Q: What does HSE06 hybrid DFT give for the (1 0 0) CsGaP surface [Immm] (5.8 Å thick) (remark: doubtful: the run may have ended in a false, metastable or unconverged electronic or spin state)?
A: The DOS near E$_F$ (about ±0.2 eV) is 0.672 states/eV per atom.

Task: estimate the HSE06 hybrid DFT result for the (001) surface of TiNi2Cu [Pmmn] (4.4 Å film).
Answer: DOS near E$_F$ (about ±0.2 eV) 0.609 states/eV per atom

Task: estimate the HSEsol result for the (1 0 0) Sr$_2$NbO$_4$ surface [I4/mmm] (8.0 Å thick).
Answer: DOS near E$_F$ (about ±0.2 eV) 0.220 states/eV per atom

Task: estimate the r2SCAN meta-GGA result for the (1 0 0) YRu$_2$CP surface [Cmcm] (5.6 Å thick).
Answer: DOS near E$_F$ (about ±0.2 eV) 0.659 states/eV per atom

Task: estimate the r2SCAN meta-GGA result for the (1 1 0) Hf$_5$Zn surface [P4/mmm] (8.9 Å thick).
Answer: DOS near E$_F$ (about ±0.2 eV) 1.227 states/eV per atom

Q: What does BEEF-vdW give for the (001) surface of Y3Co [Pnma] (12.3 Å film)?
A: The DOS near E$_F$ (about ±0.2 eV) is 1.381 states/eV per atom.

Q: What does r2SCAN meta-GGA give for the (0 0 1) Au$_5$Zn$_2$Al$_2$ surface [C2/m] (10.4 Å thick)?
A: The DOS near E$_F$ (about ±0.2 eV) is 0.240 states/eV per atom.

Q: What does GGA-PBEsol give for the (10$\bar{1}$0) MgYNi$_2$Si$_2$ surface [P$\bar{3}$m1] (13.9 Å thick)?
A: The DOS near E$_F$ (about ±0.2 eV) is 0.611 states/eV per atom.

Q: What does HSE12s give for the (1 0 1) Nb$_4$VGe$_3$ surface [I4/mcm] (11.2 Å thick)?
A: The DOS near E$_F$ (about ±0.2 eV) is 0.415 states/eV per atom.

Task: estimate the r2SCAN+SOC result for the (100) surface of YPt2GaGe [P4/nmm] (6.2 Å film).
Answer: DOS near E$_F$ (about ±0.2 eV) 0.539 states/eV per atom

Task: estimate the HSEsol result for the (1 0 0) AuSn$_5$P$_4$ surface [I4/mmm] (3.9 Å thick) (remark: doubtful).
Answer: DOS near E$_F$ (about ±0.2 eV) 0.360 states/eV per atom

Task: estimate the r2SCAN meta-GGA result for CrIr$_4$ [I4/m].
Answer: DOS near E$_F$ (about ±0.2 eV) 0.906 states/eV per atom

Q: What does r2SCAN+SOC give for the (0 0 1) SrRhAs surface [P2$_1$3] (13.0 Å thick)?
A: The DOS near E$_F$ (about ±0.2 eV) is 0.488 states/eV per atom.

Q: What does GGA-PBEsol give for the (001) surface of La5YIn6 [Immm] (8.2 Å film)?
A: The DOS near E$_F$ (about ±0.2 eV) is 1.192 states/eV per atom.

Task: estimate the GGA-PBEsol result for the (0 0 1) Pd$_3$Se$_4$ surface [C2/m] (11.1 Å thick).
Answer: DOS near E$_F$ (about ±0.2 eV) 0.572 states/eV per atom

Task: estimate the HSE06 hybrid DFT result for MgLa2P2 [P4/mbm].
Answer: DOS near E$_F$ (about ±0.2 eV) 0.137 states/eV per atom

Task: estimate the HSE06 hybrid DFT result for MnCo3 [I4/mmm].
Answer: DOS near E$_F$ (about ±0.2 eV) 0.245 states/eV per atom, spin polarisation of the electronic states near the Fermi level -16.53 % and highest spin magnetic moment among all atomic sites 3.737 μB
Measurements on Co0.75Mn0.25 (alloy, Fm-3m) find an ordered moment of 0.6 μB (for Co, average moment).

Task: estimate the HSE12s result for a (001) film of MgPd2As (about 8 Å thick (on the ordered crystal's own axes)).
Answer: DOS near E$_F$ (about ±0.2 eV) 0.381 states/eV per atom

Q: What does HSE12s give for the (001) surface of Pt2Ni5Ga2 [C2/m] (11.0 Å film)?
A: The DOS near E$_F$ (about ±0.2 eV) is 0.650 states/eV per atom.

Q: What does HSE06 hybrid DFT give for the (11-20) surface of Zr3C [R-3m] (4.9 Å film)?
A: The DOS near E$_F$ (about ±0.2 eV) is 0.837 states/eV per atom.

Q: What does SOGGA give for the (10$\bar{1}$1) Cu$_2$SnP$_2$ surface [P$\bar{3}$m1] (8.8 Å thick)?
A: The DOS near E$_F$ (about ±0.2 eV) is 0.444 states/eV per atom.

Task: estimate the GGA-PBEsol result for the (0 0 1) Ru$_5$AuGa$_6$ surface [Immm] (6.4 Å thick) (remark: doubtful).
Answer: DOS near E$_F$ (about ±0.2 eV) 0.949 states/eV per atom

Q: What does HISS give for the (0 1 0) CaScNi$_2$Al$_4$ surface [Amm2] (10.0 Å thick)?
A: The DOS near E$_F$ (about ±0.2 eV) is 0.408 states/eV per atom.

Task: estimate the r2SCAN meta-GGA result for the (0 1 0) Y$_6$CSe$_3$S$_2$ surface [C2/m] (11.6 Å thick).
Answer: DOS near E$_F$ (about ±0.2 eV) 0.581 states/eV per atom

Q: What does SOGGA give for the (1 1 0) V$_3$Al surface [P4/mmm] (4.3 Å thick)?
A: The DOS near E$_F$ (about ±0.2 eV) is 1.505 states/eV per atom.

Q: What does r2SCAN+SOC give for ZrAuIn [P6$_3$mc]?
A: The DOS near E$_F$ (about ±0.2 eV) is 0.271 states/eV per atom.

Task: estimate the GGA-PBEsol result for the (1 1 0) HfPdAgIn surface [F$\bar{4}$3m] (7.0 Å thick) (remark: doubtful).
Answer: DOS near E$_F$ (about ±0.2 eV) 0.767 states/eV per atom

Q: What does r2SCAN+SOC give for the (0 0 1) HfAs surface [Cmcm] (10.9 Å thick)?
A: The DOS near E$_F$ (about ±0.2 eV) is 0.448 states/eV per atom.

Task: estimate the GGA-PBEsol result for the (100) surface of HfNi7As2 [I4/mmm] (7.4 Å film).
Answer: DOS near E$_F$ (about ±0.2 eV) 0.827 states/eV per atom

Task: estimate the OFR2 result for YNi$_2$Sb$_2$ [P4/nmm].
Answer: DOS near E$_F$ (about ±0.2 eV) 0.422 states/eV per atom

Task: estimate the HSE06 hybrid DFT result for the (100) surface of TaNbC2 [P4/nmm] (7.9 Å film).
Answer: DOS near E$_F$ (about ±0.2 eV) 0.272 states/eV per atom

Q: What does EV93 give for the (1 1 0) NbPt$_3$Al$_2$ surface [P4/mmm] (8.0 Å thick)?
A: The DOS near E$_F$ (about ±0.2 eV) is 0.587 states/eV per atom.